Simulation summary

AlBa$_2$LiSi$_2$ [#72] was studied in r2SCAN+rVV10 (remark: without scattering by electrons; metallic, and in good metals electrons carry most of the heat; the lattice part leaves out scattering by electrons, so may be too high), where its lattice thermal conductivity κ$_a$ at room temperature from r2SCAN BTE calculations equals 4.46 W/mK, its r2SCAN lattice thermal conductivity κ$_L$ in the b direction at room temperature from the phonon Boltzmann equation equals 2.43 W/mK, its phonon thermal conductivity along the c axis at room temperature from r2SCAN Boltzmann transport calculations equals 4.90 W/mK, its average lattice thermal conductivity κ$_L$ at room temperature without isotope scattering (Boltzmann transport equation, r2SCAN) equals 3.97 W/mK and its lattice thermal conductivity along the most conductive direction at room temperature (BTE, r2SCAN) equals 4.90 W/mK.

Within r²SCAN, CaFeO$_6$Te [#149] is found to have a ρ of 4.80 g/cc and a cohesive energy of the solid of 4.70 eV per atom.

Within r²SCAN, Mg4Pt2Ag [R-3m] is found to have a net magnetization of 0.0 μB/atom.

CuFeO$_3$ [#148] (gap: HSE06, wavelength: 589, thickness: 200) was studied in an independent-particle absorption spectrum (r2SCAN+U, shifted to HSE06's gap), where its theoretical blueshift of the optical absorption onset from the electronic band gap equals 0.09 eV, its refractive index at 589 nm equals 4.08 and its Δn at 589 nm equals 0.307.

Within r²SCAN, Co$_4$MgTi$_3$ [#166] is found to have a shear modulus of 91 GPa and a modulus of elasticity in tension of 226 GPa.

Within r2SCAN+rVV10, ordered CeSb$_{0.8}$As$_{0.2}$ [#139] is found to have a ρ of 6.46 g/cc, an energy relative to the most stable decomposition products of 24 meV atom⁻¹, a cohesive energy of the solid of 5.01 eV per atom and a DOS at E$_F$ of 0.55 per eV per atom.

Within r²SCAN, C$_2$CrTi [#194] is found to have a V/N of 9 Å³/atom.

Within Monte Carlo on r2SCAN's valleys, Ca$_3$GaN$_3$ [#176] (bands: r2scan, direction: fastest, kelvin: 300, field: 300, length: 50) is found to have an electron v$_d$,max of 2.06 10⁷ cm/s, a field strength at which the electron drift velocity rises to 90% of its maximum of 120 kV/cm, a threshold field E$_{th}$ for peak electron velocity of 160 kV/cm, a drop in electron drift velocity from its peak to its value at twice the peak field of 43 %, an electron drift velocity at 300 kV/cm of 1.31 10⁷ cm/s and a mean electron energy ⟨E⟩ (F = 300 kV/cm) of 0.535 eV.

Si$_5$Sr$_4$Zn$_3$ [#187] was studied in r²SCAN, where its ρ equals 4.02 g/cc, its energy relative to the most stable decomposition products equals 39 meV atom⁻¹, its cohesive energy of the solid equals 3.39 eV per atom and its DOS at E$_F$ equals 0.30 per eV per atom.

Within an optimally tuned hybrid (PBE-based, with a spin-orbit correction), zinc telluride (ZnTe) [#216] is found to have a theoretical E$_g$,dir − E$_g$,fund (OT hybrid functional) of 0.00 eV.

Within r2SCAN, for the best-conducting or the mean polarisation, tetragonal bilayer strontium ruthenate is found to have a ħω_p of the lowest plasmon (most conductive polarisation or polarisation average) of 1.48 eV.

ordered AgIn$_{0.5}$Ga$_{0.5}$TeSe [#5] (wavelength: 450, thickness: 2000, diameter: 20, bias: 3, gap: HSE06, bands: semilocal) was studied in AMSET (on r2SCAN's bands), where its μ$_e$ in the photodiode equals 1136.9 cm²/(V s) and its photodiode hole mobility μ$_h$ equals 56.6 cm²/(V s).

MnAl2O4 spinel [Fd-3m] was studied in r2SCAN+U, where its mean free path at which the normalized cumulative κ$_{ph}$ reaches 0.5 at room temperature in r²SCAN+U BTE calculations equals 57.3 nm and its relative weight of four-phonon processes in the scattering of heat-conducting phonons at room temperature (r2SCAN+U Boltzmann transport) equals 2.9 %.

AlCd$_4$Y$_5$ [#123] was studied in r²SCAN, where its V/N equals 26 Å³/atom.

Sc3GaO6 [Ia-3] was studied in r2SCAN+U, where its K$_0$ equals 186 GPa.

Within r²SCAN, SrCaLaBiO6 [Pc] is found to have an electronic dielectric constant of 4.16, a min ω$_{opt}$(Γ) of 69 cm^-1, a top of the phonon spectrum at Γ with the LO–TO correction applied of 618 cm^-1 and a mean infrared-active phonon frequency of 140 cm^-1.

AuCu3-type YTl3 [Pm-3m] was studied in r²SCAN, where its formation energy equals -0.3 eV per atom.

Within r²SCAN, Nd5Mg2 [C2/c] is found to have an intraband plasma energy at the r2SCAN level of 1.80 eV, an electrical resistivity of a square nanowire 8 nm wide at room temperature (r2SCAN) of 431.0 μΩ-cm, a r2SCAN electron-phonon resistivity at 77 K in the Ziman approximation of 94.64 μΩ-cm, a r2SCAN Drude scattering time τ at room temperature of 3.7 fs, a temperature coefficient of the phonon-limited resistivity at room temperature in r2SCAN of 0.339 % per K and a resistivity anisotropy ρ$_{max}$/ρ$_{min}$ (r2SCAN) of 1.40.

Within r²SCAN, La4Cu2O [I4/mmm] is found to have a K$_0$ of 63 GPa.

O$_4$SnV [#12] was studied in r²SCAN, where its ρ equals 5.56 g/cc, its energy relative to the most stable decomposition products equals 509 meV atom⁻¹ and its cohesive energy of the solid equals 4.96 eV per atom.

Within DD-r2SCANH with spin-orbit coupling, Sr-åkermanite (Sr2MgSi2O7) [P-421m] is found to have a theoretical VBM–CBM gap of 8.4 eV. In the lab, it shows an optical gap of 7.29 eV (powder, 10 K, host exciton peak in synchrotron VUV excitation spectrum).

Within r²SCAN, Ba$_3$Pt$_2$ [#148] is found to have a shear modulus of 12 GPa and a modulus of elasticity in tension of 33 GPa.

Within HSE06, CuMgP<sub>2</sub>O<sub>7</sub> [#14] (temperature: 300) is found to have a HSE06-BTE ratio of four-phonon to total scattering for heat-conducting modes at room temperature of 20.1 % and a HSE06 BTE mean free path Λ$_{50}$ at 50% thermal conductivity accumulation at room temperature of 29.9 nm.

Within r²SCAN, CuGaGeLa [#63] is found to have a net magnetization of 0.0 μB/atom.